Calculated properties

compound & symmetry & system & theory & remark & result & measured \\
\hline
trigonal B4NP2As & P3m1, trigonal & under 10 GPa & SG4 & - & atomic volume 10 Å^3/atom & - \\
triclinic CdHgZn2Te2Se2 & P1, triclinic & - & DFT (PBEsol) & - & CBM effective mass 0.04 m0 & - \\
Ta3Cu5 & P4/mmm & - & EAM (force field) & - & atomic volume 14 Å^3/atom & - \\
rhombohedral As4Te3 & R-3m, rhombohedral & - & r2SCAN+D3(BJ) & - & average DOS within approximately ±0.4 eV of the Fermi level 0.195 states/eV per atom & - \\
orthorhombic uranium diarsenide & Pnma, orthorhombic & - & DFT (PBEsol) & - & atomic volume 21 Å^3/atom & UAs2 (P4/nmm): volume 21.15 Å³/atom (diffraction) \\
orthorhombic BaIrO2 & Cmcm, orthorhombic & (010) plane strained biaxially by +2%, remaining dimensions unchanged & r2SCAN+SOC & doubtful & total energy per atom referenced to zero strain 8.506 meV per atom & - \\
orthorhombic VRh & Cmmm, orthorhombic & -3% isotropic strain within the (001) plane & DFT-LDA & - & average DOS within approximately ±0.2 eV of the Fermi level 0.803 states/eV per atom; average band velocity magnitude at E_F 2.552 10⁵ m/s & - \\
rhombohedral Y3C2 & R-3m, rhombohedral & under 1 GPa & PET-OMAD-S (machine-learned potential) & - & atomic volume 20 Å^3/atom & - \\